DFT results

M05-2X gives KBrF (space group I4/mmm) a calculated band gap E_g of 6.3 eV.
optPBE-vdW gives Ir4CoFeMo2 (space group Pmmm) (2:2 superlattice) a density of states within about 0.4 eV of the Fermi energy of 0.955 states/eV per atom.
HSE03 predicts that an ultrathin sheet of MnSeTe (double layer, interlayer rotation 180°, Se–Se eclipsed across the interface) has a calculated band gap E_g of 0.0 eV.
DFT-HSE06 gives MgAgSr2 (space group P2_1/m) a formation energy of -0.1 eV/atom.
DFT-r2SCAN gives NiCoPdPt3Si3Ge3 (space group P1) (2:2 superlattice) a density of states within about 0.4 eV of the Fermi energy of 0.178 states/eV per atom.
PBEsol+DMFT gives ordered GdNiSn0.5Ge0.5 (space group P-6m2) (1:1 superlattice) a largest screened d-shell local moment in the paramagnetic phase of 0.083 Bohr magnetons, a largest instantaneous d-shell magnetic moment of 1.028 Bohr magnetons and a mass enhancement factor of 1.250.
DFT-PBEsol predicts that Co2WRu (space group P2/m) (4:4 superlattice) has an average bond length from Ru to its 12 closest atoms of 2.574 Å and an average bond length from W to its 12 closest atoms of 2.611 Å.
DFT-PBEsol predicts that SnCu2MgSe4 (space group P-42m) has a reflectivity at 589 nm of 25.00 %, a refractive index n (λ = 589 nm) of 2.740, an optical extinction coefficient at a wavelength of 589 nm of 0.791, a refractive index n (λ = 193 nm) of 1.952 and an optical extinction coefficient at a wavelength of 193 nm of 2.141.
In experiments on Ta (P-421m), the volume is 18.41 Å³/atom (diffraction). DFT-PBEsol predicts that ω-elemental tantalum has a mean atomic volume of 18 Å^3/atom.
DFT-r2SCAN predicts that B2 rhodium aluminide has a calculated band gap E_g of 0.0 eV.
DFT-HSE06 gives M-type lutetium orthotantalate a hole conductivity effective mass (directional harmonic mean) of 1.733 m₀.
N12-SX gives GaHg2CuSe4 (space group I-42m) a calculated band gap E_g of 0.4 eV.
DFT-r2SCAN predicts that Ni2MnTa (space group I4/mmm) has a lattice parameter along the a axis of 3.679 Å, a c-axis lattice parameter of 7.498 Å, a calculated density of 11.56 g/cm3, a mean NN distance of 2.601 Å and an average bond length from Ta to its 12 closest atoms of 2.618 Å.
r²SCAN+D3(BJ) gives ordered SnSSe0.75Te0.25 (space group P3m1) a lattice parameter along the a axis of 3.768 Å, a c-axis lattice parameter of 24.72 Å, a calculated density of 5.287 g/cm3, a mean NN distance of 2.659 Å and an average bond length from Sn to its 6 closest atoms of 2.674 Å.
PET-MAD-S 1.6 (machine-learned potential) predicts that ordered Al0.5Ga0.5N (space group P3m1) (3:3 superlattice) has a G_H of 117.2 GPa, a Young's modulus E in the Hill approximation of 292.2 GPa, a ν_H of 0.246, an empirical Vickers hardness estimate of 17.70 GPa, a longitudinal wave velocity of the polycrystalline aggregate of 8.562 km s⁻¹ and an isotropic aggregate V_S of 4.968 km s⁻¹.
DFT-HSE06 predicts that SnHf2 (space group I4/mmm) has a density of states within about 0.4 eV of the Fermi energy of 0.396 states/eV per atom.
WC gives EuGe2-type barium silicide a density of states within about 0.4 eV of the Fermi energy of 0.338 states/eV per atom.
OFR2 predicts that Ga2Cu3NiHf2 (space group P3m1) (remark: doubtful: it includes the strain energy of another functional's geometry) has a formation energy of -0.4 eV/atom.
MACE-MPA-0 (machine-learned potential) predicts that ordered Pt2AgIn0.5Ga0.5 (space group P4/mmm) (2:2 superlattice) has a formation energy of -0.3 eV/atom.
SCAN+rVV10 gives WRuO4 (space group Cmmm) (1:1 superlattice) a formation energy of -1.7 eV/atom.
PET-MAD-S 1.6 (machine-learned potential) gives MoTi4 (space group I4/m) a mean atomic volume of 17 Å^3/atom.
When SnBa3O (Pm-3m) is measured, the volume is 32.34 Å³/atom (diffraction). SOGGA gives antiperovskite SnBa3O (space group Pm-3m) a mean atomic volume of 31 Å^3/atom.
DFT-r2SCAN gives Pt2FeMo (space group P4/mmm) a mean atomic volume of 15 Å^3/atom.
MACE-MPA-0 (machine-learned potential) gives GePbC (space group I41md) (remark: doubtful: it relaxed to a cell whose proportions differ from the given one's by over 8%) a formation energy of 0.8 eV/atom.